Calculated properties

- monoclinic Lu6(BO3)4(CO3)2(C2O4) in P2_1/c, no. 14: DFT (r2SCAN) (remark: without LO-TO splitting) highest optical phonon frequency at Γ 1700 cm⁻¹
- orthorhombic NaLi2BrCl2 in Cmc2_1, no. 36: DFT (r2SCAN) crystal density 2.16 g/cm3, energy above the lowest-energy combination of other phases 31 meV per atom, E_coh 3.31 eV atom⁻¹
- Rb2HgO2 in I4/mmm: DFT (r2SCAN) average volume per atom 24.6 Å³/atom; vs observed: volume = 24.39 Å³/atom (diffraction)
- orthorhombic TlCuZrS3 in Cmcm, no. 63: DFT (r2SCAN) conduction-band effective mass 0.84 m_e
- cubic Ni2BeGa in Fm-3m, no. 225: r²SCAN, from the Fermi surface average Drude plasma frequency 7.17 eV
- Ca2RhH5 in I4mm: DFT (r2SCAN) crystal density 3.35 g/cm3, energy above the lowest-energy combination of other phases -10 meV per atom, E_coh 3.34 eV atom⁻¹; vs observed: Ca2RhH5 (fluorite-type metal lattice, Fm-3m): density = 3.4 g/cm³
- tetragonal CaCu4Al8 in I4/mmm, no. 139: r²SCAN+rVV10 net spin moment 0.00 μ_B/atom
- hexagonal SbBr3 in P6_3/mmc, no. 194: r²SCAN+D4 average volume per atom 38.6 Å³/atom; vs observed: SbBr3 (P212121): volume = 34.39 Å³/atom (diffraction)
- orthorhombic MgIn2Se4 in Imma, no. 74: r²SCAN+rVV10 ΔE_f -0.91 eV atom⁻¹
- Li2ZnF4 in Cmmm: rev-vdW-DF2 crystal density 3.47 g/cm3, energy above the lowest-energy combination of other phases 61 meV per atom
- rhombohedral HgGe(BO3)2 in R-3, no. 148: DFT (r2SCAN) conduction-band effective mass 0.50 m_e
- rhombohedral Tl2AcAgTe3 in R3m, no. 160: r²SCAN+rVV10 net spin moment 0.00 μ_B/atom
- CsSm2CuSe4 in Cmcm: DFT (r2SCAN) average volume per atom 28.5 Å³/atom; vs observed: volume = 27.88 Å³/atom (diffraction)
- rocksalt SrO: an independent-particle absorption spectrum (r²SCAN, shifted to HSE06's gap) birefringence at a wavelength of 589 nm 0.000, n at 589 nm 1.86, computed blueshift of the optical absorption onset from the electronic band gap 0.10 eV; vs observed: refractive index = 1.871 (at 589 nm)
- monoclinic LiCuS4 in P2/m, no. 10: DFT (r2SCAN) net spin moment 0.00 μ_B/atom
- tetragonal PbS in I4_1/amd, no. 141: r²SCAN+rVV10 min. optical phonon freq. (Γ point) -1 cm⁻¹, highest Γ-point phonon frequency including LO–TO splitting 272 cm⁻¹